Computed values

compound & symmetry & system & method & remark & result & measured \\
\hline
LiSnBr3 & R3c & - & GW (G₀W₀@r2SCAN) & - & calculated largest E_g near the Fermi energy 4.693 eV; calculated energy gap between occupied and unoccupied states 4.693 eV & - \\
IrCsS2 & P63/mmc, No. 194 & point defect Vac_S (q = 0), periodic cell with 32 atoms & r2SCAN+D3(BJ) & - & calculated largest E_g near the Fermi energy 1.106 eV; calculated energy gap between occupied and unoccupied states 1.106 eV & - \\
AgCa2O6I & R3, No. 146 & - & DFT-r2SCAN & doubtful & calculated largest E_g near the Fermi energy 1.697 eV & - \\
Ge2Bi2STe4 & R3m & neutral S-on-Te antisite (next to 3 Bi), 36-atom cell & DD-r2SCANH & - & calculated largest E_g near the Fermi energy 0.786 eV; calculated energy gap between occupied and unoccupied states 0.786 eV & - \\
NaCaLuH6 & P-6 & - & MS0 & - & calculated largest E_g near the Fermi energy 3.773 eV; calculated energy gap between occupied and unoccupied states 3.773 eV & - \\
wollastonite-type CaGeO3 & - & - & revTPSS & - & calculated largest E_g near the Fermi energy 3.861 eV; calculated energy gap between occupied and unoccupied states 3.861 eV & - \\
enargite-type Cu$_3$PSe$_4$ & - & boron incorporated on the copper sublattice (site 1 of 2), 1 in 12 & HSEsol & - & calculated largest E_g near the Fermi energy 0.500 eV; calculated energy gap between occupied and unoccupied states 0.500 eV & undoped Cu3PSe4 (Pmn21): band gap 1.35 eV (optical band gap) \\
LaBSiO5 & P31 & - & DFT-HSE06 & - & calculated largest E_g near the Fermi energy 7.086 eV; calculated energy gap between occupied and unoccupied states 7.086 eV & - \\
Ga6AlInSb8 & Pm, No. 6 & dopants close together & TPSSh & - & calculated largest E_g near the Fermi energy 0.652 eV; calculated energy gap between occupied and unoccupied states 0.652 eV & - \\
Ti2ZrBa3O9 & Amm2, No. 38 & point defect F_O (next to 1 Ti), 1/18 substitution & DFT-HSE06 & - & calculated largest E_g near the Fermi energy 3.409 eV; calculated energy gap between occupied and unoccupied states 0.000 eV & - \\
HgCd6SeTe6 & R3m, No. 160 & point defect Br_Te (site 4 of 6), 1/18 substitution & DFT-HSE06 & doubtful: the k-mesh, or the interpolation on it, may be too coarse & calculated largest E_g near the Fermi energy 0.754 eV & - \\
Nb2SrBa3O9 & P-3m1, No. 164 & - & DFT-HSE06 & - & calculated largest E_g near the Fermi energy 4.554 eV; calculated energy gap between occupied and unoccupied states 4.554 eV & - \\